First-principles data

1. HgNaCsTe2 (I-4m2): DFT (PBEsol) calculated Eg 0.34 eV
2. Ga4PAs3 (Pm): r2SCAN meta-GGA (remark: without LO-TO splitting) highest optical phonon frequency at Γ 354 cm⁻¹
3. PdSrSi (P63/mmc): PET-MAD-S 1.6 (machine-learned potential) formation energy from the elements -0.76 eV/atom
4. SnCaO2S (P4mm): rMS-RPBEl formation energy from the elements -1.75 eV/atom
5. AlPd2Pt (I4/mcm): optB88-vdW (remark: doubtful: it includes the strain energy of another functional's geometry) formation energy from the elements -0.65 eV/atom
6. NbTa2HfC4 (P4/mmm): DFT (PBEsol) (remark: without LO-TO splitting) highest optical phonon frequency at Γ 640 cm⁻¹
7. InAlS2 (P-1): DFT (PBEsol) bulk modulus B0 24 GPa
8. HfTi2WN4 (Pmm2): DFT (PBEsol) min. optical phonon freq. at Γ (imag. as negative) 140.8 cm⁻¹, electron-phonon coupling strength λ 0.425, conduction-electron mean free path at 300 K 4.693 nm
9. InSc2YN4 (P4/mmm), +2% biaxial strain in the (001) plane, other dimensions held: r2SCAN meta-GGA (remark: without LO-TO splitting) highest optical phonon frequency at Γ 527 cm⁻¹
10. GaCuCaSr (R3m): DFT (PBEsol) (remark: without LO-TO splitting) highest optical phonon frequency at Γ 197 cm⁻¹
11. α-GeSe: rVV10 calculated Eg 0.81 eV [observed: band gap = 1.2 eV (optical)]
12. RbSe (Immm), on the lattice of KSe: r2SCAN meta-GGA mean nearest-neighbor separation 2.855 Å, mean distance d_avg of the 11 nearest atoms from the Rb site 3.700 Å
13. InYOSe2 (P4/nmm): MS1 volume per atom 21.4 A^3/atom
14. Sc2BN3 (C2/m): PET-OMAD-S (machine-learned potential) (remark: without LO-TO splitting) highest optical phonon frequency at Γ 1038 cm⁻¹
15. TiZnAg2Te4 (I-4): r2SCAN meta-GGA formation energy from the elements -0.41 eV/atom
16. Ru4Sr2Ge2AsP (Amm2): HSE06 hybrid DFT formation energy from the elements -0.79 eV/atom
17. Al4BSb5 (R3m): SevenNet-0 (machine-learned potential) single-crystal elastic constant C44 14.18 GPa, ν_VRH 0.353, Vickers hardness (empirical model) 2.482 GPa, polycrystalline longitudinal sound velocity 4.069 km/s, aggregate shear-wave velocity VS 1.937 km/s, Debye temperature ΘD from the average sound velocity 214.7 K
18. BaCu3O4 (Cmmm), +4.5% uniaxial strain along [001], other dimensions held: HSE06 hybrid DFT (remark: doubtful) calculated Eg 2.63 eV
19. Cu3CaSi (I4mm): HSE06 hybrid DFT formation energy from the elements -0.20 eV/atom
20. IrTi5 (P4/mmm): PET-OMat-S (machine-learned potential) single-crystal elastic constant C44 75.67 GPa, ν_VRH 0.316, polycrystalline longitudinal sound velocity 5.165 km/s, aggregate shear-wave velocity VS 2.678 km/s, Debye temperature ΘD from the average sound velocity 350.4 K
21. Zn2SiO4-III (Pnma): DFT-LDA calculated Eg 2.68 eV [observed: Zn2SiO4 (willemite, R-3): band gap = 5.4 eV]
22. MgCdO2 (R3m), +3.6% biaxial strain in the (0001) plane: PET-OMat-S (machine-learned potential) volume per atom 15.2 A^3/atom
23. 1T-HfS2 (P-3m1), at 4 GPa: HSE06+D3 (remark: without LO-TO splitting) highest optical phonon frequency at Γ 358 cm⁻¹ [observed: HfS2 (1T, P-3m1) at ambient pressure: highest zone-centre phonon = 337.4 cm⁻¹ (single crystal, 300 K, Raman scattering)]
24. TaBa2RbO5 (Immm), -1.6% biaxial strain in the (010) plane: DFT (PBEsol) strain-induced change in total energy 5.968 meV/atom, avg. in-plane stress (+ = tension) -3.489 GPa